DFT results

With HISS, we obtain for the (100) surface plane of TaMo intermetallic [No. 12] (7.9-Å-thick slab) a calculated bandgap energy of 0.00 eV. Calculations on ordered Cd0.8Zn0.2S0.8Te0.2 [No. 5] with GLLB-SC yield a calculated bandgap energy of 1.16 eV. Calculations on FHSr [No. 129] with DFT-HSE06 yield a calculated bandgap energy of 4.00 eV. With DFT-r2SCAN, we obtain for the (100) surface plane of titanium nickel silicide TiNi2Si2 [No. 129] (7.1-Å-thick slab) a calculated bandgap energy of 0.00 eV. Calculations on Sr3CaGe2O8 [Amm2] with DFT-PBEsol (remark: doubtful: it relaxed to a cell whose proportions differ from the given one's by over 8%) yield a calculated bandgap energy of 2.88 eV. Calculations on As4CdGaInSi [No. 82] with GW (G₀W₀@r²SCAN) yield a calculated bandgap energy of 1.12 eV. Calculations on Cu2Sb2O2SSe [P4mm] with DFT-HSE06 yield a calculated bandgap energy of 0.85 eV. With DFT-HSE06, we obtain for Pd3AuCu2Sn8 intermetallic [No. 6] a calculated bandgap energy of 0.00 eV. With HISS, we obtain for ordered Cd0.2Hg0.4Zn0.4Se (010) [No. 44] (4.2-Å-thick slab) a calculated bandgap energy of 2.49 eV. Calculations on the gold copper germanide Au3Cu2Ge [No. 123] with HSE12+SOC yield a calculated bandgap energy of 0.00 eV. Calculations on a nanosheet of Bi2GeSe4 [No. 166] (2 layers thick) with TASK yield a calculated bandgap energy of 1.29 eV. With DFT-r2SCAN, we obtain for HLaO (11-20) [No. 166] (8.0-Å-thick slab) a calculated bandgap energy of 3.22 eV. With DFT (LDA), we obtain for KSrBi intermetallic [No. 129] a calculated bandgap energy of 0.70 eV. With GW (G₀W₀@r²SCAN), we obtain for Rb3KCl8 [P1] a calculated bandgap energy of 5.35 eV. With TASK, we obtain for a sheet of NiCl2 [P63mc] (2 layers) a calculated bandgap energy of 2.34 eV. In the lab, bulk NiCl2 (R-3m) shows a band gap of 4.7 eV (single crystal, 100 K, photoconductivity). With HISS, we obtain for the (010) surface of LaLu2AlO6 [Pmn21] (11.1 Å film) a calculated bandgap energy of 4.77 eV. Calculations on the (11-20) surface of Sn2AsTe [R3m] (8.2 Å film) with DFT-PBEsol yield a calculated bandgap energy of 0.00 eV. With DFT-r2SCAN, we obtain for C2Hf2NZr (11-20) [No. 164] (4.9-Å-thick slab) a calculated bandgap energy of 0.00 eV. With DFT-r2SCAN, we obtain for Cu2In2Te3S [C2] a calculated bandgap energy of 0.41 eV. With DFT-HSE06, we obtain for the (11-20) surface plane of CaYRh4Sn2 intermetallic [No. 187] (8.9-Å-thick slab) a calculated bandgap energy of 0.00 eV. With DFT (LDA), we obtain for HfNb2Al4 intermetallic [No. 139] a calculated bandgap energy of 0.00 eV. With HISS, we obtain for a nanosheet of niobium chromium sulfide NbCrS5 [No. 11] (2 layers thick) a calculated bandgap energy of 0.00 eV. Calculations on F2OPb2 (100) [No. 137] (12.3-Å-thick slab) with DFT (LDA) yield a calculated bandgap energy of 3.20 eV. With HSEsol, we obtain for the (110) surface plane of Mo4Rh5Zn intermetallic [No. 123] (3.9-Å-thick slab) a calculated bandgap energy of 0.00 eV. Calculations on the (100) surface of Au6Sn3Bi [Cmc21] (9.3 Å film) with DFT-HSE06 yield a calculated bandgap energy of 0.00 eV. With BEEF-vdW, we obtain for YbPdPb [P-62m] (remark: 4f levels left out) a calculated bandgap energy of 0.00 eV. With DFT-HSE06, we obtain for orthorhombic perovskite MgTiO3 [Pnma] a calculated bandgap energy of 4.03 eV. Measurements on MgTiO3 (geikielite, R-3) find a band gap of 3.7 eV. With HISS, we obtain for ordered Sn0.5Ge0.5O2 [No. 109] a calculated bandgap energy of 4.34 eV. Calculations on the (101) surface plane of Ti2Cr intermetallic [No. 139] (11.6-Å-thick slab) with DFT-HSE06 yield a calculated bandgap energy of 0.00 eV. With PBEsol0, we obtain for the lanthanum thallium bismuth selenide LaTl2BiSe4 [No. 10] a calculated bandgap energy of 1.58 eV. With DFT-HSE06, we obtain for the (10-10) surface plane of LaPdPb intermetallic [No. 189] (6.7-Å-thick slab) a calculated bandgap energy of 0.00 eV. With DFT-r2SCAN, we obtain for Mo2WMn6Si3 [C2/m] a calculated bandgap energy of 0.00 eV.